Computed values

crystal	symmetry	system	method	calculated E$_{gap}$ [eV]	experiment
CuIn6Sb2	P-62m	P-62m order with 50% unlike pairs	BEEF-vdW	0.00	-
TmMg$_3$	No. 221	-	HSE06	0.00	-
Ti$_7$Ge$_4$	No. 166	-	EV93	0.00	-
tantalum arsenide (TaAs)	No. 225	-	SOGGA11	0.00	-
beta-InSe	P63/mmc	+2.4% shear strain between [1-100] and [11-20]	evGW@r²SCAN	1.55	InSe (P63/mmc): band gap = 1.34 eV (as the energy of the lowest free exciton, at 17 K, by optical absorption, on a single crystal)
CuAu-type In$_{0.5}$Ga$_{0.5}$P	-	-1.2% biaxial strain parallel to (001)	GW (G0W0 from PBEsol)	1.66	unstrained In0.5Ga0.5P (alloy, F-43m): band gap = 1.85 eV (direct)
Cs4Li3AgTi2Te8	C2	-1% biaxial strain in the (001) plane	PBEsol	1.24	-
Sc2GeO5	C2/c	+2% uniaxial strain along [010], other dimensions held	DD-r²SCANH	7.38	-